[PBE+U] CsFeO2 [Cc, no. 9]: max. atomic moment = 3.56 μ_B, Js = 0.00 T, energy gain of the FM state over the most stable alternative spin configuration = -394 meV per magnetic atom; vs expt.: CsFeO2 (Pbca): ordered moment 3.9 μB (for Fe, neutron powder diffraction)
[r2SCAN+U] inverse trirutile Cr2TeO6: max. atomic moment = 2.40 μ_B, Js = 0.00 T, energy gain of the FM state over the most stable alternative spin configuration = -25 meV per magnetic atom; vs expt.: ordered moment 2.45 μB (powder, for Cr, 4.2 K, neutron diffraction)
[r²SCAN] K3Mn4O8 [C2/m, no. 12]: max. atomic moment = 3.25 μ_B, Js = 0.42 T, energy gain of the FM state over the most stable alternative spin configuration = -38 meV per magnetic atom
[r2SCAN+U] BeMnSiO4 [I212121]: max. atomic moment = 4.11 μ_B, Js = 0.00 T, energy gain of the FM state over the most stable alternative spin configuration = -0.9 meV per magnetic atom